## ZnSiS3 (space group Cc), -1.5% uniaxial strain along [001]
PBE0@PBE results
calculated lowest direct bandgap: 4.240 eV

## high quartz (SiO2), uniaxially strained by +1% along [0001]
PBE results
calculated E_g: 5.54 eV
expt.: unstrained SiO2 (amorphous): band gap 8.8 eV (photoconductivity threshold taken as the gap)

## ordered GaTe0.25Se0.5S0.25, isolated sheet
HSE06@PBE results
remark: doubtful
IP: 5.72 eV

## ZrTi2MoN4 (space group R3m), +3.38% shear strain between [0001] and [1-100]
PET-MAD-S 1.6 (machine-learned potential) results
E_strained − E_unstrained: 6.292 meV/atom
shear stress σ_s: 5.830 GPa

## tetragonal SiWO5 (space group I4mm)
PBE results
remark: doubtful
orientationally averaged effective hole mass (harmonic average): 1.390 m₀

## orthorhombic Ti2NbCN2 (space group Amm2)
r2SCAN results
density of electronic states g(E) within roughly 0.4 eV on either side of the Fermi level: 0.368 states/eV per atom

## Mo2GaC MAX phase (space group P63/mmc), (11-20)-plane biaxial strain: -1.2%
PET-OMat-S (machine-learned potential) results
E_strained − E_unstrained: 3.889 meV/atom
mean biaxial stress (tension positive): -3.944 GPa

## wurtzite GaP (space group P63mc)
PBEsol results
ρ: 4.167 g/cc
nearest-neighbor distance averaged over all atoms: 2.351 Å
unit-cell parameter a: 3.831 Å
unit-cell edge length c: 6.314 Å
mean distance between the phosphorus site and the 4 closest atoms: 2.353 Å
expt.: GaP (P63mc): a = 3.839, c = 6.34 Å (nanostructure, powder X-ray diffraction); GaP (cubic, F-43m): density 4.138 g/cm³ (300 K)

## Sn3C2Ge (space group P3m1)
PBE results
mean atomic volume: 20.8 Å³/atom

## orthorhombic ordered Cd0.5Zn0.5Te (space group Pmn21), (001)-plane biaxial strain: +2%
HSE06@PBE results
calculated lowest direct bandgap: 1.560 eV

## tetragonal ordered SrZr0.5Hf0.5O3 (space group I4/m), (110)-plane biaxial strain: -1.5%
PBEsol results
mean atomic volume: 13.3 Å³/atom

## GaAlPBi (space group Ima2)
MS2 results
remark: doubtful: it includes the strain energy of another functional's geometry
E_form: -0.13 eV per atom